Within MACE-MPA-0 (machine-learned potential), FeRh2In in #123 (-3% uniaxial strain along [100]) is found to have an energy relative to the unstrained cell of 6.994 meV/atom and a uniaxial stress, positive in tension of -5.177 GPa.
Within DFT (PBEsol), K4SiGeAs4 in I222 (remark: doubtful) is found to have a static permittivity of 12.
Within r2SCAN+D3(BJ), 1T-NbTe2 (-1% uniaxial strain along [1-100]) (remark: without LO-TO splitting) is found to have a top optical phonon of 266 cm-1. Experimentally, unstrained NbTe2 (monoclinic distorted 1T, C2/m) has a highest zone-centre phonon of 254.1 cm⁻¹ (Raman spectroscopy).
ThCr2Si2-type LaNi2As2 (+1.5% biaxial strain in the (001) plane, other dimensions held) was studied in PET-MAD-S 1.6 (machine-learned potential), where its lowest optical phonon at the zone centre (negative if imaginary) equals -42.44 cm⁻¹.